First-principles data

1. rhombohedral Cs1 Pd3 Te2(01-12) (R-3m, no. 166): r2SCAN+rVV10 surface formation energy 0.30 J/m2
2. defect complex in AlN formed by adding 1 O and 2 Si and removing 2 Al (charge state −2, configuration 590512): PBEsol energy difference ΔE with respect to the starting configuration -1.10 eV
3. cubic Al5 Ga3 (Im-3m, no. 229): r2SCAN+rVV10 formation energy from the elements 0.07 eV/atom
4. CoBe (Pm-3m): DFT-PBE largest atom-resolved magnetic moment 0.40 μB, μ_0M_s 0.25 T, magnitude of the spin polarization at the Fermi level 59 %, lowest energy among non-FM spin configurations, referenced to FM 9 meV per magnetic atom
5. RuO2 (P42/mnm): DFT-PBE net magnetic moment μ 0.00 μB/atom
6. cubic Ca4 N12 P6 Te1 (I-43m, no. 217): DFT-r2SCAN calculated lowest direct bandgap 4.66 eV
7. rhombohedral C1 Cl2 Sc2 (R-3m, no. 166): r2SCAN+rVV10 sliding energy barrier 1.03 meV Å⁻²
8. tetragonal Ba3 Cl2 In2 O5 (I4/mmm, no. 139): DFT-r2SCAN cell volume per atom 18.9 A^3/atom; vs observed: volume = 18.64 Å³/atom (diffraction)
9. orthorhombic Co2 Ir1 Ni3 P3 (Amm2, no. 38): DFT (LDA) cell volume per atom 10.9 A^3/atom
10. orthorhombic Co2 Ni2 Sb1 Sm1(010) (Cmmm, no. 65): RPBE (remark: on the Ni side of (010), nearest to Co) dissociative adsorption barrier of gas-phase CO (RPBE) 0.86 eV, dissociation barrier of adsorbed CO (RPBE) 2.37 eV, RPBE transition-state energy for CO dissociation 0.86 eV, DFT-RPBE energy of side-by-side CO dissociation products -0.75 eV
11. tetragonal Ca5 Pb1 Pd2 (I4/mcm, no. 140): DFT-r2SCAN formation energy from the elements -0.66 eV/atom
12. monoclinic F7 Pb1 Ta1 (P2₁, no. 4): DFT-r2SCAN net magnetic moment μ 0.00 μB/atom
13. BaNi2Ge2 (I4/mmm), (103) surface, no spin: r2SCAN+rVV10 work function 3.13 eV
14. Sb in the Cu matrix at 300 °C: PBEsol barriers and modes in the five-frequency model log10 solute diff. coeff. (cm2/s) -17.13
15. Rb2PdI4 (P4/mmm): the study of doping limits (r2SCAN+rVV10, against HSE06's band edges) n-type Fermi-level pinning position below the conduction band edge 0.19 eV, VBM-referenced Fermi energy at the hole-doping limit 0.50 eV, doping limit (lesser of n-type and p-type) 0.19 eV
16. trigonal Eu1 Li2 S2 (P-3m1, no. 164): DFT-r2SCAN calculated lowest direct bandgap 0.35 eV
17. orthorhombic Ac1 Ga3 Ni2(110) (Cmcm, no. 63): RPBE DFT (RPBE) adsorption energy for O* -1.03 eV
18. Rh on 2-plane Si on GaP(110): DFT-PBEsol midgap state density (log10) 13.65 per eV and cm², separation work 2.81 J/m2
19. crystal of GeO₂ with gallium doping of 10^15 per cm³, thermally annealed at 1000 °C following 1100 °C growth at anion share 1 under hydrogen at 10^0 bar: r2SCAN (remark: hydrogen from H2 or its compound with the anion, whichever gives it the lower chemical potential; an upper limit) log10 of the compensating charge density in e/cm³ 12
20. hexagonal K1 P5 W4 (P6₃/mmc, no. 194): DFT-PBE formation energy from the elements -0.40 eV/atom
21. germanium containing 10^20.15 gallium atoms per cm³, grown in a 10^−1 bar hydrogen atmosphere at 520 °C and then heat-treated at 300 °C: HSE (25% exact exchange in Si, 33% in Ge) defect energies with mass action log10 of the hole concentration in cm⁻³ 20.15, supersaturation Δμ -0.124 eV
22. 2H-CuScO₂: DFT-r2SCAN calculated lowest direct bandgap 2.57 eV; vs observed: CuScO2 (3-layer polytype, R-3m): optical gap = 3.88 eV (powder, UV-vis absorption spectra)
23. hexagonal Ac1 Ga1 Ge3 Rh6 (P-6m2, no. 187): DFT-r2SCAN formation energy from the elements -0.72 eV/atom
24. orthorhombic F3 In1 Sn1 (P2₁2₁2₁, no. 19): optB86b-vdW density 5.04 g/cm^3, energy above the convex hull of competing phases 22 meV atom⁻¹
25. rhombohedral Ge1 Se1(0001) (R-3m, no. 166): r2SCAN+D4 surface formation energy 0.11 J/m2
26. tetragonal Au4 Sc4 Sr1(001) (P4/nmm, no. 129): DFT-r2SCAN surface formation energy 0.46 J/m2
27. monoclinic Cs1 In1 S3 (P2₁/c, no. 14): r2SCAN+rVV10 formation energy from the elements -0.90 eV/atom
28. triclinic Ca1 H1 O4 P1 (P-1, no. 2): DFT-r2SCAN density 2.88 g/cm^3, energy above the convex hull of competing phases 36 meV atom⁻¹, cohesive energy (E_coh) 5.29 eV/atom; vs observed: density = 2.92 g/cm³ (298 K)
29. orthorhombic O4 P1 Sc1 (Cmcm, no. 63), NM calculation: DFT-r2SCAN density 3.29 g/cm^3, cohesive energy (E_coh) 6.23 eV/atom; vs observed: O4 P1 Sc1 (pretulite, I41/amd): density = 3.71 g/cm³ (calculated from X-ray cell)
30. OV⁰ in 3C-SiC at (+1.5, −0.5, 0)% strain: r2SCAN with broken-symmetry determinants energy of the S = 0 state relative to the S = 1 state 0.19 eV
31. orthorhombic Ge1 P1 Rh1 (Pmn2₁, no. 31): DFT-r2SCAN density 7.25 g/cm^3, energy above the convex hull of competing phases 54 meV atom⁻¹, cohesive energy (E_coh) 4.74 eV/atom, electronic DOS g(EF) 0.20 per eV per atom
32. hexagonal Ac1 Ca1 Si1(0001) (P6₃/mmc, no. 194): DFT-r2SCAN surface formation energy 0.61 J/m2